Relaxed structures from a DFT study of Ba on Ta's site in SrBi2Ta2O9 (Cmc21)

They can include metastable forms and reference structures, such as a clean host or a free molecule. Learned potentials proposed many of the starting structures, and made any amorphous part.

A periodic cell (BaBi16O72Sr8Ta15, atomic moments summing to 0.9 μB), relaxed in r2SCAN with forces of up to 0.52 eV/Å left:
112
Lattice="0 0 -11.1166 0 11.1055 -5.5583 12.5713 -2.7764 0" pbc="T T T"
O 10.265 8.467 -15.576
O 1.694 8.402 -15.367
O 6.288 8.401 -15.037
O 12.49 3.92 -14.095
O 8.605 4.605 -14.122
Ta 10.495 4.18 -13.979
Ta 2.066 6.933 -13.993
O 3.938 7.279 -14.02
Sr 0.109 9.796 -13.954
Bi 5.051 4.018 -13.478
Bi 7.57 6.79 -13.54
Bi 4.949 9.374 -13.45
O 10.389 2.642 -12.808
O 2.009 5.396 -12.842
O 10.222 8.171 -12.766
O 1.642 2.646 -12.57
O 10.818 5.469 -12.567
O 1.631 8.15 -12.54
O 6.272 2.565 -12.367
O 6.342 5.437 -12.319
O 6.285 8.169 -12.278
O 3.933 3.795 -11.491
O 8.615 0.917 -11.425
Bi 4.936 1.199 -11.36
O 12.503 1.643 -11.303
O 12.517 7.224 -11.321
Ta 10.461 1.374 -11.195
Ta 2.098 4.149 -11.23
Sr 12.541 4.133 -11.173
O 8.606 6.535 -11.195
Ta 10.525 6.958 -11.197
O 3.953 9.158 -11.233
Ta 2.12 9.685 -11.219
Sr 0.08 1.414 -10.998
Bi 7.752 4.57 -10.723
Bi 5.002 7.034 -10.704
Bi 7.551 -1.171 -10.644
O 2.108 0.065 -10.129
O 2.161 5.721 -10.061
O 10.327 2.919 -10.034
O 10.429 8.457 -9.998
O 10.773 0.104 -9.781
O 1.713 2.974 -9.836
O 10.898 5.624 -9.815
O 1.585 8.38 -9.779
O 6.093 0.13 -9.714
O 5.412 2.698 -9.592
O 6.779 2.751 -9.563
O 6.295 5.584 -9.464
O 6.312 8.365 -9.548
O 8.478 -0.911 -8.557
O 8.662 4.679 -8.562
O 12.302 -1.66 -8.473
O 12.527 3.804 -8.55
Ta 2.041 6.944 -8.467
O 3.937 7.281 -8.517
Ta 10.427 -1.407 -8.394
Ba 3.123 1.498 -8.372
Sr 0.028 4.033 -8.36
Ta 10.502 4.159 -8.422
Sr 12.551 6.963 -8.388
Bi 4.983 9.399 -8.018
Bi 7.512 1.115 -7.866
Bi 7.664 6.821 -7.9
Bi 4.984 4.349 -7.736
O 10.395 8.171 -7.257
O 2.172 -0.395 -7.209
O 10.369 2.635 -7.24
O 2.09 5.451 -7.213
O 1.614 8.217 -7.06
O 10.741 -0.096 -6.98
O 10.893 5.444 -7.028
O 6.039 2.635 -6.9
O 1.628 2.796 -6.892
O 6.162 -0.138 -6.753
O 6.29 8.213 -6.753
O 6.336 5.539 -6.677
O 8.53 1.04 -5.795
O 8.634 6.491 -5.799
O 3.961 9.329 -5.831
Sr 0.028 1.416 -5.675
O 12.459 1.669 -5.683
O 3.966 3.953 -5.702
Ta 2.072 4.152 -5.654
O 12.512 7.215 -5.737
Ta 2.099 9.693 -5.674
Ta 10.433 1.401 -5.644
Sr 12.557 4.162 -5.604
Ta 10.496 6.961 -5.635
Bi 7.524 -1.257 -5.175
Bi 5.054 7.124 -5.157
Bi 5.058 1.573 -5.073
Bi 7.674 4.359 -5.065
O 2.133 0.115 -4.457
O 10.312 2.94 -4.458
O 2.003 5.717 -4.434
O 10.782 0.107 -4.228
O 1.729 2.889 -4.193
O 10.857 5.663 -4.239
O 6.285 0.076 -4.006
O 6.348 2.87 -3.981
O 6.332 5.685 -3.975
O 12.545 -1.633 -3.029
O 8.601 -1.02 -2.989
Ta 10.477 -1.374 -2.856
Ta 2.059 1.388 -2.875
O 3.946 1.738 -2.886
Sr 12.548 1.378 -2.832
Bi 7.67 1.175 -2.457
O 2.082 -0.174 -1.729
O 10.888 -0.122 -1.452
O 6.284 -0.132 -1.331

A periodic cell (BaBi16O72Sr8Ta15, charge +1), relaxed in r2SCAN with forces of up to 0.43 eV/Å left:
112
Lattice="0 0 -11.1166 0 11.1055 -5.5583 12.5713 -2.7764 0" pbc="T T T"
O 10.259 8.461 -15.531
O 1.709 8.372 -15.381
O 6.281 8.548 -15.133
O 8.666 4.613 -14.085
O 3.993 7.369 -14.061
Ta 10.561 4.198 -13.962
O 0.013 6.705 -14.006
Ta 2.136 6.942 -13.969
Sr 0.142 9.799 -13.909
Bi 5.18 4.105 -13.63
Bi 7.691 6.762 -13.462
Bi 5.016 9.401 -13.476
O 10.489 2.684 -12.757
O 2.26 5.462 -12.738
O 10.145 8.211 -12.698
O 1.785 2.743 -12.574
O 10.874 5.512 -12.569
O 6.32 2.633 -12.471
O 1.713 8.234 -12.536
O 6.375 5.447 -12.306
O 6.356 8.199 -12.303
O 8.622 1.03 -11.403
Bi 4.984 1.286 -11.402
O 0.049 4.44 -11.295
O 12.477 7.2 -11.263
Ta 10.451 1.389 -11.194
O 4.103 3.95 -11.215
Ta 2.009 4.184 -11.17
Sr 12.55 4.186 -11.152
O 8.622 6.337 -11.228
Ta 10.53 6.952 -11.167
O 4.011 9.236 -11.209
Ta 2.17 9.678 -11.18
Sr 0.075 1.44 -11.039
Bi 7.608 -1.084 -10.672
Bi 7.641 4.46 -10.7
Bi 5.052 7.09 -10.732
O 4.827 3.252 -10.143
O 10.439 2.911 -10.002
O 2.118 5.702 -9.957
O 3.283 -0.381 -9.927
O 10.417 8.436 -9.933
O 1.841 0.006 -9.828
O 10.812 0.114 -9.798
O 6.235 0.432 -9.767
O 1.794 2.928 -9.834
O 10.875 5.625 -9.77
O 1.576 8.378 -9.768
O 6.393 8.374 -9.59
O 6.312 5.62 -9.441
O 8.493 -0.824 -8.598
O 3.943 7.312 -8.568
O 12.277 -1.659 -8.464
O 12.554 3.84 -8.484
O 8.633 4.544 -8.541
Ta 10.416 -1.396 -8.37
Ta 10.5 4.164 -8.397
Ta 2.049 6.973 -8.44
Sr 12.554 6.992 -8.39
Sr 0.025 4.06 -8.343
Ba 3.264 1.603 -8.245
Bi 5.036 9.398 -8.065
Bi 7.536 1.232 -7.945
Bi 4.95 4.491 -7.85
Bi 7.717 6.819 -7.902
O 5.851 2.611 -7.376
O 10.422 2.645 -7.197
O 10.423 8.22 -7.198
O 2.132 5.565 -7.1
O 1.6 8.315 -7.058
O 2.057 -0.164 -6.966
O 10.759 -0.078 -6.964
O 10.87 5.468 -7.01
O 1.616 2.877 -6.92
O 6.276 -0.077 -6.797
O 6.369 8.198 -6.819
O 6.407 5.502 -6.692
O 3.963 9.025 -6.066
O 8.564 1.085 -5.735
Sr 0.104 1.396 -5.716
O 3.986 3.891 -5.718
O 8.658 6.511 -5.745
O 12.542 7.24 -5.722
Ta 2.151 9.643 -5.68
Ta 10.46 1.405 -5.625
O 12.503 1.685 -5.636
Ta 2.108 4.16 -5.641
Sr 0.014 6.936 -5.603
Ta 10.544 6.985 -5.612
Bi 7.578 -1.177 -5.244
Bi 5.095 7.185 -5.222
Bi 5.04 1.591 -5.074
Bi 7.781 4.452 -5.09
O 10.392 2.939 -4.404
O 2.051 5.669 -4.332
O 2.107 -0.011 -4.242
O 10.845 0.092 -4.218
O 1.75 2.837 -4.215
O 10.919 5.661 -4.225
O 6.357 2.927 -4.093
O 6.319 0.12 -4.036
O 6.395 5.67 -3.91
O 3.993 1.727 -3.027
O 8.638 -0.958 -2.95
O 0.024 1.174 -2.923
Ta 2.101 1.403 -2.857
Sr 0.033 4.168 -2.862
Ta 10.498 -1.347 -2.847
Bi 7.688 1.181 -2.522
O 2.189 -0.007 -1.474
O 10.92 -0.064 -1.438
O 6.325 -0.111 -1.343

A periodic cell (BaBi36O162Sr18Ta35, charge +1), relaxed in r2SCAN:
252
Lattice="12.5713 8.3291 0 12.5713 -8.3291 0 0 0 -16.6749" pbc="T T T"
Sr 12.668 -6.936 -16.63
Bi 17.562 -1.109 -16.352
Bi 7.523 4.365 -16.378
Bi 7.502 -1.316 -16.319
Bi 17.587 4.396 -16.281
Bi 20.159 1.638 -16.246
O 2.021 0.013 -15.66
O 10.422 -2.657 -15.573
O 14.724 -2.596 -15.613
O 22.9 0.105 -15.56
O 14.238 -5.33 -15.459
O 10.464 2.885 -15.544
O 14.824 2.883 -15.544
O 10.862 -5.461 -15.387
O 10.871 0.081 -15.405
O 14.264 0.097 -15.381
O 10.881 5.63 -15.387
O 14.255 5.57 -15.438
O 6.093 2.908 -15.272
O 6.168 0.149 -15.155
O 18.866 -2.673 -15.08
O 18.89 0.079 -15.086
O 18.811 2.899 -15.084
O 6.231 -2.601 -15.039
O 4.86 -0.257 -14.806
O 8.596 -0.982 -14.195
O 12.544 -1.639 -14.098
O 16.52 -1.013 -14.104
O 21.138 1.832 -14.148
O 12.615 3.886 -14.124
O 8.604 4.524 -14.114
O 12.397 -7.232 -14.026
Ta 10.508 -6.943 -13.985
Ta 10.44 -1.383 -14.032
Ta 14.666 -1.377 -14.025
Sr 12.546 1.371 -13.989
Ta 10.432 4.201 -14.036
Ta 14.582 4.172 -14.009
O 16.493 4.774 -14.002
Sr 12.67 6.999 -14.049
Sr 12.602 -4.21 -13.941
Ba 2.989 1.548 -13.94
Bi 17.749 -4.09 -13.608
Bi 20.127 -1.453 -13.589
Bi 7.621 -4.435 -13.475
Bi 17.604 1.21 -13.512
Bi 7.533 1.201 -13.41
Bi 4.886 -1.765 -13.205
O 2.903 -0.692 -12.882
O 10.363 -2.856 -12.765
O 14.666 -2.839 -12.757
O 14.724 2.646 -12.8
O 10.474 2.719 -12.769
O 22.876 -0.102 -12.738
O 10.788 -5.59 -12.596
O 10.825 -0.054 -12.636
O 14.26 -0.057 -12.615
O 14.214 5.38 -12.556
O 10.912 5.518 -12.634
O 6.164 2.636 -12.474
O 14.119 -5.497 -12.446
O 18.912 -2.823 -12.36
O 6.208 -0.204 -12.351
O 18.877 -0.114 -12.334
O 18.873 2.609 -12.312
O 6.32 -2.98 -12.218
O 12.746 7.309 -11.469
O 8.573 1.061 -11.401
O 8.575 -4.6 -11.298
O 16.534 -4.519 -11.288
O 16.526 0.993 -11.309
O 12.54 1.617 -11.321
Ta 10.446 6.919 -11.257
Sr 12.546 -6.869 -11.203
Ta 14.697 -4.18 -11.229
Ta 10.453 -4.141 -11.216
O 12.448 -3.845 -11.211
O 4.051 -2.058 -11.167
O 21.204 -1.788 -11.228
Sr 12.56 -1.367 -11.21
Ta 10.464 1.386 -11.249
Ta 14.681 1.372 -11.249
Sr 12.552 4.119 -11.202
Ta 14.672 6.913 -11.234
Bi 17.591 -1.217 -10.727
Bi 20.161 1.542 -10.738
Bi 7.601 4.357 -10.684
Bi 7.528 -1.297 -10.644
Bi 4.996 1.603 -10.618
Bi 17.579 4.221 -10.644
O 2.231 0.172 -10.122
O 10.292 -2.642 -9.98
O 14.606 -2.606 -9.993
O 23.124 0.07 -9.984
O 10.432 2.886 -10.008
O 14.683 2.902 -10.025
O 10.979 5.636 -9.876
O 10.826 -5.48 -9.811
O 14.284 -5.415 -9.755
O 10.795 0.086 -9.846
O 14.258 0.104 -9.822
O 14.31 5.643 -9.808
O 18.856 -2.678 -9.561
O 6.334 -2.773 -9.476
O 6.239 0.059 -9.535
O 18.865 0.072 -9.546
O 18.901 2.782 -9.467
O 6.329 2.884 -9.543
O 12.627 -7.184 -8.557
O 16.516 -1.026 -8.563
O 3.97 1.783 -8.566
O 12.566 3.908 -8.552
O 8.656 4.6 -8.646
Ta 10.475 -6.931 -8.459
Ta 14.66 -6.915 -8.462
O 12.498 -1.604 -8.546
Ta 14.671 -1.372 -8.476
O 8.569 -0.994 -8.516
O 21.2 1.676 -8.519
Ta 10.51 4.187 -8.465
O 16.537 4.478 -8.506
Sr 12.568 -4.134 -8.426
Ta 10.45 -1.378 -8.444
Sr 12.549 1.379 -8.424
Ta 14.673 4.161 -8.448
Sr 12.572 6.961 -8.398
Bi 20.119 -1.513 -7.986
Bi 17.636 1.248 -7.978
Bi 7.56 -4.334 -7.939
Bi 17.607 -4.294 -7.943
Bi 5.013 -1.58 -7.939
Bi 7.562 1.193 -7.945
O 2.145 -0.143 -7.285
O 10.427 -2.871 -7.204
O 14.647 -2.875 -7.231
O 23.083 -0.094 -7.205
O 10.43 2.708 -7.226
O 14.667 2.652 -7.232
O 10.881 -5.625 -7.06
O 14.238 -0.069 -7.058
O 10.832 -0.047 -7.063
O 10.87 5.501 -7.074
O 14.267 5.465 -7.06
O 14.309 -5.652 -7.027
O 18.877 -2.857 -6.795
O 6.242 -0.09 -6.761
O 18.886 -0.068 -6.78
O 6.292 2.677 -6.791
O 6.321 -2.864 -6.745
O 18.839 2.704 -6.738
O 16.532 -4.48 -5.784
O 12.565 -3.925 -5.762
O 3.954 -1.779 -5.795
O 21.196 -1.744 -5.785
O 8.598 1.024 -5.806
O 16.508 0.989 -5.756
O 12.539 1.646 -5.764
O 12.59 7.195 -5.757
O 8.625 -4.561 -5.748
Ta 10.474 -4.181 -5.67
Ta 14.672 -4.156 -5.68
Ta 2.102 -1.385 -5.683
Sr 12.549 -1.388 -5.657
Ta 23.042 -1.381 -5.671
Ta 10.458 1.389 -5.675
Ta 14.662 1.371 -5.69
Sr 12.573 -6.936 -5.633
Sr 12.566 4.161 -5.641
Bi 7.537 -1.243 -5.21
Bi 17.601 -1.159 -5.203
Bi 5.06 1.567 -5.233
Bi 20.144 1.579 -5.17
Bi 17.609 4.327 -5.182
Bi 7.596 4.369 -5.211
O 14.657 -2.648 -4.462
O 2.15 0.143 -4.489
O 14.685 2.881 -4.456
O 10.43 -2.666 -4.442
O 23.012 0.107 -4.434
O 10.402 2.888 -4.446
O 10.878 -5.475 -4.273
O 14.3 -5.467 -4.273
O 10.831 0.088 -4.283
O 14.231 0.08 -4.289
O 10.873 5.622 -4.295
O 14.281 5.632 -4.293
O 6.298 2.92 -4.07
O 6.307 -2.686 -3.993
O 18.874 -2.661 -4.009
O 6.305 0.129 -4.039
O 18.875 0.114 -3.993
O 18.844 2.863 -3.974
O 12.554 -7.194 -3.008
O 12.522 -1.604 -2.992
O 8.607 -0.967 -2.987
O 16.523 -1.023 -3.027
O 21.208 1.822 -3.001
O 12.552 3.892 -3.021
O 8.616 4.568 -3.023
O 16.514 4.585 -2.978
Ta 10.496 -6.923 -2.877
Ta 14.684 -6.92 -2.897
Sr 12.576 -4.144 -2.875
Ta 10.478 -1.387 -2.896
Ta 14.672 -1.345 -2.916
Sr 12.557 1.393 -2.867
O 3.965 1.775 -2.865
Ta 10.465 4.181 -2.901
Ta 14.66 4.177 -2.909
Sr 12.555 6.949 -2.879
Bi 17.637 -4.173 -2.621
Bi 7.629 1.14 -2.506
Bi 7.567 -4.352 -2.395
Bi 4.989 -1.59 -2.418
Bi 20.152 -1.516 -2.394
Bi 17.623 1.265 -2.419
O 10.394 -2.879 -1.676
O 14.631 -2.849 -1.723
O 2.095 -0.146 -1.739
O 22.953 -0.117 -1.675
O 14.713 2.676 -1.663
O 10.456 2.682 -1.65
O 10.895 -5.633 -1.48
O 14.229 -5.626 -1.514
O 10.855 -0.05 -1.495
O 14.272 -0.056 -1.511
O 10.848 5.478 -1.512
O 14.169 5.451 -1.547
O 6.35 2.786 -1.4
O 18.842 -2.846 -1.252
O 6.313 -2.827 -1.172
O 18.869 -0.074 -1.229
O 6.274 -0.025 -1.246
O 18.811 2.738 -1.206
O 16.513 -4.538 -0.37
O 3.92 -1.843 -0.361
O 12.54 -3.852 -0.253
O 8.621 -4.552 -0.222
Ta 14.653 -4.138 -0.152
O 21.175 -1.835 -0.233
O 16.524 0.943 -0.208
O 8.596 1.022 -0.209
O 12.607 1.65 -0.181
Bi 5.007 1.766 -0.151
Ta 14.656 6.919 -0.153
O 12.499 7.183 -0.233
Ta 10.497 -4.177 -0.112
Sr 12.574 -1.36 -0.086
Ta 23.039 -1.374 -0.119
Ta 10.43 1.373 -0.117
Ta 14.663 1.398 -0.111
Sr 12.536 4.158 -0.117

A periodic cell (BaBi36O162Sr18Ta35, charge +1), relaxed in r2SCAN:
252
Lattice="12.5713 8.3291 0 12.5713 -8.3291 0 0 0 -16.6749" pbc="T T T"
Bi 17.644 4.313 -16.454
Bi 7.542 -1.143 -16.325
Bi 17.558 -1.111 -16.344
Bi 7.591 4.521 -16.343
Bi 20.154 1.583 -16.247
O 17.374 -5.102 -15.738
O 10.438 -2.661 -15.578
O 14.667 -2.614 -15.555
O 22.796 0.089 -15.581
O 10.448 2.884 -15.564
O 3.258 -0.401 -15.535
O 1.834 -0.024 -15.456
O 14.718 2.843 -15.525
O 10.826 -5.455 -15.412
O 14.373 -5.399 -15.444
O 10.863 0.079 -15.414
O 14.233 0.083 -15.392
O 6.216 0.368 -15.372
O 10.924 5.634 -15.391
O 14.285 5.558 -15.447
O 6.21 -2.589 -15.213
O 18.854 -2.668 -15.061
O 18.862 0.109 -15.12
O 18.837 2.893 -15.117
O 8.582 -0.954 -14.221
O 8.639 4.604 -14.157
O 12.325 -7.24 -14.145
O 12.517 -1.64 -14.086
O 16.502 -1.018 -14.103
O 21.106 1.849 -14.147
O 12.585 3.912 -14.099
Sr 12.594 -4.238 -13.976
Ta 10.445 -1.385 -14.033
Ta 14.635 -1.348 -14.013
Sr 12.53 1.402 -13.983
Ta 23.038 1.362 -14
Ta 10.483 4.207 -14.03
Ta 14.657 4.155 -14.012
O 16.518 4.557 -14.027
Sr 12.702 6.999 -13.962
Ba 3.243 1.591 -13.832
Bi 7.468 1.227 -13.567
Bi 7.619 -4.415 -13.532
Bi 17.504 -3.803 -13.534
Bi 4.961 -1.754 -13.542
Bi 20.216 -1.476 -13.452
Bi 17.619 1.242 -13.533
O 5.861 2.643 -13.08
O 10.347 -2.86 -12.774
O 10.461 2.71 -12.778
O 14.677 2.665 -12.759
O 14.656 -2.794 -12.727
O 22.848 -0.106 -12.741
O 10.815 -5.612 -12.615
O 2.049 -0.189 -12.599
O 10.802 -0.06 -12.637
O 14.223 -0.032 -12.626
O 14.262 5.437 -12.587
O 10.865 5.499 -12.624
O 14.14 -5.471 -12.531
O 6.251 -0.088 -12.415
O 6.317 -2.888 -12.309
O 18.892 -2.781 -12.295
O 18.89 -0.056 -12.323
O 18.854 2.681 -12.33
O 16.516 -4.471 -11.363
O 8.548 1.1 -11.416
Sr 12.654 -6.972 -11.324
O 8.592 -4.596 -11.337
Ta 14.652 -4.191 -11.252
O 12.473 -3.841 -11.264
O 21.178 -1.813 -11.306
O 16.505 0.999 -11.314
Ta 10.417 1.391 -11.26
O 12.525 1.621 -11.303
O 12.503 7.164 -11.275
Ta 10.468 -4.172 -11.237
O 3.977 -1.857 -11.246
Sr 12.534 -1.366 -11.212
Ta 14.653 1.374 -11.239
Sr 12.54 4.139 -11.214
Ta 10.511 6.933 -11.222
Ta 14.712 6.897 -11.227
Bi 7.479 -1.216 -10.831
Bi 20.151 1.586 -10.761
Bi 17.612 4.309 -10.766
Bi 17.594 -1.164 -10.708
Bi 7.665 4.437 -10.651
Bi 4.988 1.588 -10.595
O 10.341 -2.683 -9.971
O 23.001 0.087 -9.964
O 14.647 2.848 -9.965
O 10.395 2.874 -9.995
O 14.598 -2.665 -9.947
O 2.105 -0.012 -9.861
O 10.774 0.069 -9.859
O 10.865 -5.496 -9.84
O 14.271 -5.491 -9.821
O 14.243 0.064 -9.846
O 14.165 5.542 -9.817
O 10.84 5.599 -9.832
O 6.305 -2.69 -9.577
O 6.232 0.077 -9.575
O 6.317 2.898 -9.625
O 18.871 -2.643 -9.523
O 18.879 0.112 -9.531
O 18.866 2.863 -9.544
O 16.503 -0.993 -8.566
O 3.953 1.739 -8.633
O 8.6 4.573 -8.597
O 12.588 -7.19 -8.53
Ta 10.472 -6.917 -8.472
Ta 14.626 -6.94 -8.457
Sr 12.571 -4.137 -8.45
O 12.514 -1.605 -8.54
Ta 10.428 -1.384 -8.465
Ta 14.65 -1.38 -8.485
O 8.572 -0.988 -8.495
Sr 12.537 1.369 -8.452
O 21.195 1.787 -8.529
O 12.503 3.883 -8.486
Ta 14.671 4.183 -8.475
O 16.517 4.526 -8.549
Ta 10.486 4.159 -8.446
Sr 12.565 6.945 -8.438
Bi 7.578 -4.336 -8.01
Bi 17.642 -4.277 -7.954
Bi 5.026 -1.574 -8.022
Bi 20.131 -1.497 -7.96
Bi 7.606 1.169 -7.979
Bi 17.602 1.242 -7.988
O 10.438 -2.872 -7.197
O 14.652 -2.837 -7.183
O 23.025 -0.079 -7.198
O 10.371 2.671 -7.208
O 14.656 2.699 -7.187
O 10.898 -5.617 -7.066
O 14.287 -5.602 -7.066
O 10.851 -0.063 -7.07
O 2.126 -0.025 -7.107
O 14.232 -0.047 -7.08
O 10.823 5.488 -7.056
O 14.265 5.504 -7.073
O 6.3 -2.874 -6.827
O 18.873 -2.845 -6.779
O 6.268 -0.103 -6.819
O 18.866 -0.06 -6.784
O 6.322 2.678 -6.826
O 18.856 2.706 -6.79
O 8.631 -4.581 -5.782
O 16.542 -4.499 -5.818
O 3.951 -1.79 -5.774
O 8.611 0.965 -5.812
O 16.511 0.99 -5.785
O 12.536 1.64 -5.771
O 12.565 7.175 -5.777
Ta 10.482 -4.193 -5.684
Ta 14.685 -4.172 -5.694
O 12.576 -3.94 -5.74
O 21.187 -1.732 -5.732
Sr 12.563 -1.414 -5.677
Ta 10.474 1.363 -5.683
Ta 14.653 1.354 -5.71
Sr 12.565 4.151 -5.675
Ta 10.485 6.944 -5.68
Ta 14.679 6.915 -5.679
Sr 12.586 -6.954 -5.649
Bi 7.573 -1.249 -5.292
Bi 5.086 1.538 -5.272
Bi 17.628 4.273 -5.308
Bi 17.577 -1.185 -5.206
Bi 20.154 1.55 -5.228
Bi 7.609 4.37 -5.226
O 10.462 -2.699 -4.428
O 14.682 -2.703 -4.42
O 23.084 0.09 -4.409
O 14.668 2.831 -4.416
O 10.418 2.854 -4.436
O 10.88 -5.5 -4.277
O 14.314 -5.522 -4.296
O 2.078 0.021 -4.339
O 10.876 0.046 -4.292
O 14.239 0.049 -4.313
O 10.883 5.608 -4.296
O 14.242 5.589 -4.301
O 6.354 -2.776 -4.098
O 6.35 0.11 -4.12
O 6.33 2.887 -4.08
O 18.856 -2.695 -4.002
O 18.897 0.072 -4.012
O 18.837 2.819 -4.034
O 16.524 -0.979 -3.077
O 16.5 4.54 -3.061
O 12.584 -1.653 -2.963
O 8.632 -1.005 -3.03
O 3.986 1.699 -2.975
O 21.203 1.746 -3.047
O 12.567 3.877 -3.01
O 8.623 4.552 -3.039
O 12.579 -7.162 -2.915
Ta 10.481 -6.933 -2.88
Sr 12.582 -4.172 -2.899
Ta 10.485 -1.395 -2.906
Ta 14.68 -1.38 -2.91
Ta 2.121 1.405 -2.901
Sr 12.567 1.376 -2.89
Ta 14.64 4.147 -2.939
Ta 10.476 4.181 -2.912
Sr 12.559 6.968 -2.903
Bi 4.979 -1.735 -2.594
Bi 7.652 1.158 -2.579
Bi 7.556 -4.362 -2.499
Bi 17.704 -4.293 -2.548
Bi 20.131 -1.53 -2.48
Bi 17.632 1.224 -2.458
O 10.462 -2.881 -1.658
O 14.818 -2.846 -1.667
O 22.94 -0.124 -1.663
O 10.456 2.684 -1.662
O 14.713 2.709 -1.623
O 14.165 5.491 -1.555
O 10.863 -5.613 -1.483
O 14.353 -5.571 -1.52
O 10.877 -0.064 -1.522
O 14.28 -0.056 -1.519
O 2.142 -0.042 -1.549
O 10.877 5.476 -1.521
O 6.311 -0.142 -1.402
O 6.313 2.608 -1.362
O 6.311 -2.926 -1.337
O 18.901 -2.885 -1.276
O 18.864 -0.122 -1.257
O 18.852 2.685 -1.259
O 3.94 -2.058 -0.6
O 8.63 0.981 -0.301
Bi 4.959 1.251 -0.332
O 8.572 -4.516 -0.211
O 16.654 -4.4 -0.15
O 12.615 -3.89 -0.226
O 21.205 -1.969 -0.2
O 16.517 0.948 -0.202
O 12.581 1.629 -0.218
Ta 14.721 6.839 -0.19
O 12.505 7.215 -0.212
Ta 10.397 -4.184 -0.121
Ta 14.565 -4.132 -0.1
Sr 12.542 -1.362 -0.092
Ta 10.46 1.383 -0.136
Ta 14.658 1.378 -0.125
Sr 12.556 4.139 -0.104
Ta 10.526 6.947 -0.111
Sr 12.656 -6.903 -0.002
